Calculated properties

Within WC, Zr₄C₃N [R-3m, no. 166] (-2.25% biaxial strain in (0001), no Poisson relaxation) is found to have a density of states within about 0.2 eV of the Fermi level of 0.180 states/eV per atom.
Within SevenNet-l3i5 (machine-learned potential), the Fe-Co-Pd compound Fe₄Co₃Pd [Im-3m, no. 229] is found to have a shear modulus (Hill average) of 38.30 GPa, a Young's modulus (Hill average) of 107.6 GPa, an elastic constant C11 of 205.4 GPa, an elastic constant C12 of 178.3 GPa and an elastic constant C44 of 74.28 GPa.
Within DFT (PBEsol), FeCu₂SiTe₄ [Fmm2, no. 42] is found to have a magnetic moment of 0.00 μB per atom.
Within PBE+D4, CsCuI₃ (cesium copper iodide) [C222₁, no. 20] (with the lattice vectors of CsCuBr₃) is found to have a density of states within about 0.4 eV of the Fermi level of 0.429 states/eV per atom.
Within PET-OMat-S (machine-learned potential), HfTaN₂ (hafnium tantalum nitride) [P-3m1, no. 164] (remark: without LO-TO splitting) is found to have a highest zone-center phonon of 463 cm⁻¹.
tetragonal ZrO₂ (-1.5% equibiaxial strain in (110)) was studied in GW (G0W0 from PBE), where its calculated smallest direct gap equals 5.505 eV. In the lab, ZrO2 (tetragonal, P42/nmc) shows a smallest direct gap of 5.87 eV (film, nanostructure, 5 nm layers in Al2O3 nanolaminate, Al2O3 absorption subtracted, optical transmission and reflection).
Within DFT (PBEsol), the Ta-W compound Ta₂W [Fmmm, no. 69] (+1.5% strain applied along the [100] axis) is found to have a volume of 17.0 Å³ per atom.
Within HSE06 hybrid DFT, Ga2TeSe [P-6m2] is found to have a calculated band gap of 0.89 eV. In experiments on GaTe0.5Se0.5 (alloy, monoclinic, C2/m), the band gap is 1.8 eV (nanostructure, photoluminescence).
Mg2ZnO3 [C2/m] (-2% biaxial strain in the (001) plane) was studied in DFT (PBEsol), where its static dielectric constant equals 13.1.
MoSiC2 [Ima2] was studied in PET-OMAD-S (machine-learned potential), where its shear modulus (Hill average) equals 75.61 GPa, its Young's modulus (Hill average) equals 203.1 GPa, its highest zone-centre vibration of the computed cell equals 773.5 cm⁻¹ and its energy relative to the R3m order equals 69.72 meV/atom.
Within PBE+U, ordered Hg₀.₅Zn₀.₅S [P6₃mc, no. 186] is found to have a hole mass (harmonic mean over directions) of 0.230 m_e.
alpha-Co₂Si (FM state) was studied in DFT (PBE), where its formation energy equals -0.45 eV per atom. Measurements on Co2Si (Pnma) find a formation enthalpy of -115.9 kJ/mol, or -0.4004 eV/atom (298 K).